When LiH₂N in P4₂/ncm, tetragonal is calculated with optB88-vdW, the volume is 7.3 Å³ per atom. As measured, LiH2N (I-4) has a volume of 8.15 Å³/atom (diffraction).
We ran PBE on pyrophanite (MnTiO₃) in R3̄, rhombohedral and found that its volume is 10.9 Å³ per atom. In the lab, it shows a volume of 10.89 Å³/atom (diffraction).